Crystal & Space group & System & Method & Remark & Mean atomic volume [Å^3/atom] & experiment \\
\hline
TiS2 & P42/mnm, tetragonal & - & HISS & - & 19.3 & TiS2 (C2/m): volume 39.12 Å³/atom (diffraction) \\
Sc3PdGa3Ge2 & P-62m, hexagonal & - & BEEF-vdW & - & 18.0 & - \\
4H-ZnS & P63mc & +0.8% uniaxial strain along [0001] & PBEsol & - & 19.3 & unstrained ZnS (4-layer polytype, P63mc): volume 19.81 Å³/atom (diffraction) \\
WGeSi & I4mm, tetragonal & - & BEEF-vdW & - & 14.5 & - \\
Cs2NaIrCl6 & Fm-3m & +1.6% uniaxial strain along [110] & vdW-DF3-opt2 & - & 26.9 & - \\
K2BaSnI6 & R3 & -1.6% uniaxial strain along [11-20] & MACE-MPA-0 (machine-learned potential) & - & 50.4 & - \\
MgZnSeTe & Cc, monoclinic & - & PET-OMAD-S (machine-learned potential) & - & 27.2 & - \\
La2Ir & Pnnm, orthorhombic & - & HSE06 & doubtful & 33.9 & - \\
ZrVSn & P4/nmm, tetragonal & - & OFR2 & - & 19.2 & - \\
Cu3N & P6322, hexagonal & - & r2SCAN & - & 10.8 & Cu3N (Pm-3m): volume 13.87 Å³/atom (diffraction) \\
Ba2CdF6 & Immm & - & MS0 & - & 17.5 & - \\
Y2RuNiZn & Imm2, orthorhombic & - & PET-OMat-S (machine-learned potential) & - & 19.3 & - \\
CsNa2H3 & Immm, orthorhombic & - & PBEsol & - & 19.1 & - \\
PdZnSb2 & P-3m1 & - & HISS & - & 21.4 & - \\
ZrZn2Ge & I4/mmm & - & MS-PBEl & - & 17.2 & - \\
BaZn2Sb & P4mm, tetragonal & - & SCAN+rVV10 & - & 28.3 & - \\
HgTl2Cl2 & I4/mmm & - & r2SCAN & - & 36.3 & - \\
RbAu2AsSe4 & I222, orthorhombic & 1.5 GPa & HSE06 & - & 29.0 & - \\
ZnIr2S4 & Fd-3m, cubic & - & LDA & - & 17.3 & - \\
Nb4S3Se5 & P3m1, trigonal & - & rVV10 & - & 22.0 & - \\
Ga2BiAs & R3m & - & PET-OMAD-S (machine-learned potential) & - & 27.0 & - \\
MgSiF6 & R-3 & - & AM05 & - & 11.8 & - \\
MgPd5P & P4/mmm & - & PBEsol & - & 14.8 & - \\
V2MoMn & P4/mmm, tetragonal & - & PBEsol & - & 12.8 & - \\
Ca2Ga3Si & Cm & - & r2SCAN & - & 20.7 & - \\
Rb2ZnGeSe4 & I-42m, tetragonal & -3% biaxial strain parallel to (100) & r2SCAN+rVV10 & - & 26.4 & - \\
SnPt2Se6 & R-3, rhombohedral & - & r2SCAN+D3(BJ) & - & 23.3 & - \\
hcp Hf & P63/mmc & - & r2SCAN & - & 22.3 & volume 22.38 Å³/atom (diffraction) \\
ZnCd2S3 & P-3m1, trigonal & - & N12-SX & - & 18.7 & - \\
ZnCdS2 & P4/mmm & - & HSE06 & - & 18.5 & - \\
MnFeZn4 & P4/mmm, tetragonal & - & PBEsol & - & 12.8 & - \\
YSc2AlN4 & R-3m, rhombohedral & 9 GPa & PBEsol & - & 10.8 & - \\